At the DFT (r2SCAN) level, KNb3O8 (Cmcm, orthorhombic) shows a field gradient Vzz (K) of -1.72 ×10²¹ V/m², a field gradient's asymmetry (K) of 0.05, a quadrupole coupling size (K) of 2.50 MHz and a highest NQR line (K) of 1.25 MHz.
At the DFT (r2SCAN) level, Co2GaMnN (P4/mmm, tetragonal) shows an electrons per atom (filled shells, Mn 3d) of 5.6, a band centre from the Fermi level (filled shells, Mn 3d) of -3.00 eV, an electrons per atom (filled shells, Co 3d) of 7.8, a band centre from the Fermi level (filled shells, Co 3d) of -2.20 eV, an electrons per atom (filled shells, Ga 4s) of 1.3 and a band centre from the Fermi level (filled shells, Ga 4s) of -7.91 eV.
At the DFT (r2SCAN) level, AlNiPd2 (I4/mmm, tetragonal) shows an electrons per atom (filled shells, Pd 4d) of 9.4, a band centre from the Fermi level (filled shells, Pd 4d) of -3.58 eV, an electrons per atom (filled shells, Ni 3d) of 8.9, a band centre from the Fermi level (filled shells, Ni 3d) of -1.39 eV, an electrons per atom (filled shells, Al 3p) of 2.2 and a band centre from the Fermi level (filled shells, Al 3p) of -3.98 eV.
According to DFT (r2SCAN), CaCu6Sn2 (P4/mmm, tetragonal) has a bulk modulus of 86 GPa.
At the DFT (r2SCAN) level, AlAs2Sc6Se3 (C2/m, monoclinic) shows a states at the Fermi level of 0.30 per eV per atom.
According to DFT (r2SCAN), Na4Sc3AlS8 (R-3m) has a mean Bader basin volume (Na) of 9.0 Å³, a mean Bader basin volume (Sc) of 10.0 Å³, a mean Bader basin volume (Al) of 5.1 Å³ and a mean Bader basin volume (S) of 30.3 Å³.
According to r2SCAN+U, AsMnO8Y2 (I-4m2, tetragonal) has a distance to the next valence band of its spin of 0.18 eV.
At the r2SCAN+rVV10 level, BiInSe (Pnma, orthorhombic) shows a field gradient Vzz (Bi) of -10.3 ×10²¹ V/m², a field gradient's asymmetry (Bi) of 0.54, a quadrupole coupling size (Bi) of 105 MHz, a highest NQR line (Bi) of 17.1 MHz, a field gradient Vzz (In) of -13.5 ×10²¹ V/m² and a field gradient's asymmetry (In) of 0.09.
At the DFT (r2SCAN) level, Li2NPPu (I4/mcm, tetragonal) shows a mean Bader charge (Li) of 0.87 e, a mean Bader charge (Pu) of 1.74 e, a mean Bader charge (P) of -1.80 e and a mean Bader charge (N) of -1.67 e.
At the DFT (r2SCAN) level, FO2SbSr (P21/m, monoclinic) shows a hole mass (at 2° from a) of 0.55 m_e, a hole mass (along b) of 1.1 m_e and a hole mass (at 2° from the normal to the ab plane) of 7.4 m_e.
At the DFT (r2SCAN) level, TaZn3Zr4 (P4/mmm, tetragonal) shows a magnetic moment of 0.00 μB/atom.
At the DFT (r2SCAN) level, La4Pt3Sn (Pmm2, orthorhombic) shows an elastic constant (C11) of 106 GPa, an elastic constant (C12) of 67.3 GPa, an elastic constant (C13) of 60.4 GPa, an elastic constant (C22) of 102 GPa, an elastic constant (C23) of 69.8 GPa and an elastic constant (C33) of 105 GPa.
According to DFT (r2SCAN), BaInAl (Pnma) has a mean Bader basin volume (Ba) of 29.2 Å³, a mean Bader basin volume (In) of 34.7 Å³ and a mean Bader basin volume (Al) of 25.8 Å³.
According to DFT (r2SCAN), RhGe (Pnma) has a volume of 15.1 Å³/atom. When it is measured, the volume is 15.01 Å³/atom (diffraction).
At the DFT (r2SCAN) level, Y2RuGa3 (R-3m) shows a volume of 18.5 Å³/atom.
According to DFT (r2SCAN), Ta5Nb (Cmmm) has an interband ε2 (0.5 eV) of 42, an interband ε2 (0.75 eV) of 13, an interband ε2 (1 eV) of 8.8, an interband ε2 (1.25 eV) of 8.5, an interband ε2 (1.5 eV) of 8.0 and an interband ε2 (2 eV) of 6.7.
At the r2SCAN+rVV10 level, Y5RuBi2 (Pnma) shows a nearest neighbours (Y–Ru) of 2.73 Å and a nearest neighbours (Y–Bi) of 3.17 Å.
According to DFT (r2SCAN), CuNiSb2 (P-3m1, trigonal) has a states at the Fermi level of 0.35 per eV per atom.
At the DFT (r2SCAN) level, AuInSm (P-62m, hexagonal) shows a wavelength (dip in reflectance) of 510 nm and a reflectance (dip in reflectance) of 48 %.
According to r2SCAN+rVV10, MoRe2Te4 (P1, triclinic) has a calculated band gap of 0.68 eV.
According to DFT (r2SCAN), Se4TiZr2 (C2/m, monoclinic) has a quadrupole coupling size (Ti) of 29.5 MHz and a highest NQR line (Ti) of 5.86 MHz.
According to r2SCAN+U, KMnCr2O8 (P-1) has an electron density of states mass of 13 m_e, an effective density of conduction states at 300 K of 1.2e+21 per cm³, a distance to the next conduction band of its spin of 0.57 eV, a hole mass of 6.5 m_e, a hole density of states mass of 5.3 m_e and an effective density of valence states at 300 K of 3e+20 per cm³.
According to r2SCAN + spin-orbit coupling, AtNSr2 (R-3m, rhombohedral) has a r2SCAN gap with the coupling of 1.68 eV.
At the DFT (r2SCAN) level, Mg2Pd3Sb2 (R3m) shows a nearest neighbours (Mg–Pd) of 2.69 Å and a nearest neighbours (Pd–Sb) of 2.72 Å.